Calculated properties

PBEsol predicts that hexagonal BaTiO3 (P63/mmc) (remark: doubtful) has a wavenumber of the lowest-lying optical phonon at the Brillouin zone centre (negative if imaginary) of -84.66 cm^-1.

PBE predicts that zirconium vanadium ruthenium silicide (Zr₂VRu₃Si₃) (Amm2) (sheared by +1.8% between the [100] and [010] axes) has a net spin moment of 0.15 μB per atom.

PBE gives intermetallic Mn₆Pt₅Cu (Pmmm) an average volume per atom of 14.8 Å^3/atom.

optB88-vdW gives Al₆Sb₅Bi (P4̄m2) an effective mass of electrons of 0.06 m₀.

PBE gives Tm2Cr5Ni12 (R-3m) an average volume per atom of 12.6 Å^3/atom.

PBE+D3(BJ) gives barium mercury tin oxide (BaHg₂SnO₅) (P3m1) a formation enthalpy of -0.95 eV per atom.

HSE06 gives a nanosheet of SnSTe (remark: doubtful: this k-mesh is coarse for a metal) a work function φ of 5.12 eV.

SevenNet-0+D3(BJ) (machine-learned potential) predicts that Al3As2Sb (P3m1) (-0.5% biaxial strain in the (0001) plane) has a wavenumber of the lowest-lying optical phonon at the Brillouin zone centre (negative if imaginary) of 26.80 cm^-1.

PBE predicts that intermetallic HfTi₂ (C2/m) (uniaxial strain ε = +2.4% along [001]) has a largest Hf–ligand distance in the first coordination shell of 3.139 Å and an average Poisson strain of -0.752 %.

PBEsol gives a nanosheet of B₂PN a harmonic average of the effective mass of holes over crystal directions of 0.305 m₀.

PBEsol gives BaCaAsI (Pmm2) an average volume per atom of 46.2 Å^3/atom.

PBEsol predicts that fluorite-type SiO₂ (remark: without LO-TO splitting) has a highest phonon wavenumber at q = 0 (without LO–TO splitting) of 608 cm^-1. When SiO2 (rutile (stishovite), P42/mnm) is measured, the highest zone-centre phonon is 967 cm⁻¹ (Raman scattering).

MACE-MPA-0 (machine-learned potential) predicts that intermetallic TaNb (P4/nmm) has an elastic stiffness constant C11 of 232.9 GPa, an elastic stiffness constant C12 of 149.8 GPa, an elastic stiffness constant C13 of 152.5 GPa, an elastic stiffness constant C33 of 240.0 GPa and an elastic stiffness constant C44 of -3.34 GPa.

PBEsol gives cadmium gallium oxide (CdGa₂O₄) (I4̄) an elastic stiffness constant C33 of 78.61 GPa, an elastic stiffness constant C44 of 40.81 GPa, a Hill-averaged Poisson ratio of 0.350, a longitudinal wave speed cL in a polycrystal of 4.688 km s⁻¹, a speed of sound (shear waves, polycrystal) of 2.249 km s⁻¹ and a Debye temperature ΘD from the average sound velocity of 310.3 K.

PBE gives Ge₃Si (R3̄m) (sheared by +3% between the [112̄0] and [11̄00] axes) a computed band gap Eg of 0.00 eV.

PBE predicts that Sn₂Ge₃SiN₈ (C2) has an average volume per atom of 12.4 Å^3/atom.

PBE predicts that GaAlN2 (P3m1) (+3% biaxial strain in the (0001) plane) has a computed minimum direct energy gap of 2.502 eV.

GLLB-SC predicts that 3R-CuRhO₂ has an effective mass of electrons of 0.57 m₀.

GFN1-xTB (tight binding) gives Al₃P₂As (P3m1) (+1% strain along the [0001] axis, no transverse cell relaxation) a strain-induced change in total energy of 0.915 meV per atom and a uniaxial stress σ (positive in tension) of 1.345 GPa.

PET-MAD-S 1.6 (machine-learned potential) predicts that HgCdSe2 (P3m1) has a formation enthalpy of -0.51 eV per atom.

PBE predicts that In₂SbAs (P4̄m2) (P = 2 GPa) has an average volume per atom of 31.6 Å^3/atom.

rev-vdW-DF2 gives GeBi₂Sb₂Te₇ (P3̄m1) an effective mass of electrons of 0.13 m₀.

PBE0 gives scandium aluminum oxide (ScAl₃O₆) (R3) (under biaxial strain of -1.5% in the (0001) plane) a computed band gap Eg of 8.11 eV.

PBEsol gives Cd₇ZnS₄Te₄ (R3m) (+3% strain along the [0001] axis, no transverse cell relaxation) a computed band gap Eg of 0.00 eV.